Computed values

hexagonal ordered Zr0.5Ti0.5N in P-6m2, #187 was studied in PET-OMat-S (machine-learned potential), where its cell volume per atom equals 11 A^3/atom.
trigonal ordered ZnS0.75Se0.25 in P3m1, #156 was studied in PBEsol, where its cell volume per atom equals 20 A^3/atom.
monoclinic GaAlAsSb in Pm, #6 was studied in PBE, where its cell volume per atom equals 27 A^3/atom.
Within PET-OMat-S (machine-learned potential), CdAgZn2 in Fm-3m is found to have a cell volume per atom of 17 A^3/atom.
Within PBE, cubic TiZrBa2O6 in Fm-3m, #225 is found to have a cell volume per atom of 14 A^3/atom.
triclinic Zn3MgGe2Si2N8 in P1, #1 was studied in LDA, where its cell volume per atom equals 11 A^3/atom.
zinc-blende BeSe in F-43m was studied in PBE, where its cell volume per atom equals 17 A^3/atom.
monoclinic Al3PSbAs in Cm, #8 was studied in r2SCAN, where its cell volume per atom equals 24 A^3/atom.
Within PBE, Ga2AlSb3 in P3m1 is found to have a cell volume per atom of 30 A^3/atom.
Within PET-OMAD-S (machine-learned potential), monoclinic VTa5 in P2/m, #10 is found to have a cell volume per atom of 17 A^3/atom.
Within PET-OMAD-S (machine-learned potential), rhombohedral Zn4HgSe2STe2 in R3m, #160 is found to have a cell volume per atom of 25 A^3/atom.
Within PBE, orthorhombic AlB3N4 in Amm2, #38 is found to have a cell volume per atom of 7 A^3/atom.
orthorhombic TiZrPb2O6 in Pmm2, #25 was studied in RPBE (remark: doubtful: it relaxed to a cell whose proportions differ from the given one's by over 8%), where its cell volume per atom equals 15 A^3/atom.
BiSbTe3 in Cm was studied in SevenNet-0+D3(BJ) (machine-learned potential), where its cell volume per atom equals 32 A^3/atom.
monoclinic ZrHf3Si4C8 in Cm, #8 was studied in PET-MAD-S 1.6 (machine-learned potential), where its cell volume per atom equals 13 A^3/atom.
monoclinic Al6AsP3Sb2 in C2, #5 was studied in PBEsol, where its cell volume per atom equals 24 A^3/atom.
trigonal BiBr3 in P-31m, #162 was studied in PBE+D3(BJ), where its cell volume per atom equals 35 A^3/atom. When BiBr3 (C2/m) is measured, the volume is 36.37 Å³/atom (diffraction).
Within PBE, rutile-type CaBr2 is found to have a cell volume per atom of 35 A^3/atom. Measurements on CaBr2 (Pnnm) find a volume of 32.74 Å³/atom (diffraction).
monoclinic SnTiS4 in P2/m, #10 was studied in vdW-DF-cx, where its cell volume per atom equals 21 A^3/atom.
Within MACE-MPA-0+D3(BJ) (machine-learned potential), MgCdGe2P4 in I-4 is found to have a cell volume per atom of 22 A^3/atom.
Within SevenNet-l3i5 (machine-learned potential), monoclinic SnMg2GeO4 in Pm, #6 is found to have a cell volume per atom of 16 A^3/atom.
orthorhombic TiTa2C3 in Immm, #71 was studied in PBEsol, where its cell volume per atom equals 11 A^3/atom.
Within LDA, monoclinic NbAlO4 is found to have a cell volume per atom of 12 A^3/atom.
Within PBE, orthorhombic In2B2As3P in Fmm2, #42 is found to have a cell volume per atom of 20 A^3/atom.
Li8SO3 in Pm-3m was studied in PBE, where its cell volume per atom equals 10 A^3/atom.
Within r2SCAN+rVV10, 3C-SiC in F-43m, #216 is found to have a cell volume per atom of 10 A^3/atom. Measurements on SiC (F-43m) find a volume of 10.35 Å³/atom (diffraction).
tetragonal ordered Si0.25Ge0.75 in P-4m2, #115 was studied in Tersoff (force field), where its cell volume per atom equals 22 A^3/atom.
Within PBE, monoclinic GaAlSc2N4 in Cm, #8 is found to have a cell volume per atom of 10 A^3/atom.
MgCd3Se2Te2 in P3m1 was studied in SevenNet-0 (machine-learned potential), where its cell volume per atom equals 32 A^3/atom.
tetragonal Zn6VTi in P4/mmm, #123 was studied in PBE+D3(BJ), where its cell volume per atom equals 14 A^3/atom.
Within PET-MAD-S 1.6 (machine-learned potential), rhombohedral Sn2Si3C2Ge3 in R3m, #160 is found to have a cell volume per atom of 19 A^3/atom.
Within r2SCAN, LaSnPb2 in P4/mmm is found to have a cell volume per atom of 29 A^3/atom.